DFT results

AM05 predicts that Li2IrO3 (space group C2/m) has a maximum site-projected spin moment of 0.339 μ_B. In experiments on Li2IrO3 (Fddd), the ordered moment is 0.47 μB (for Ir, for a moment that rotates on an ellipse, at 5.6 K, by neutron diffraction, on a powder).
PBE+U gives Sr<sub>3</sub>Ca<sub>3</sub>V<sub>5</sub>O<sub>15</sub> (space group P1) a maximum site-projected spin moment of 1.660 μ_B.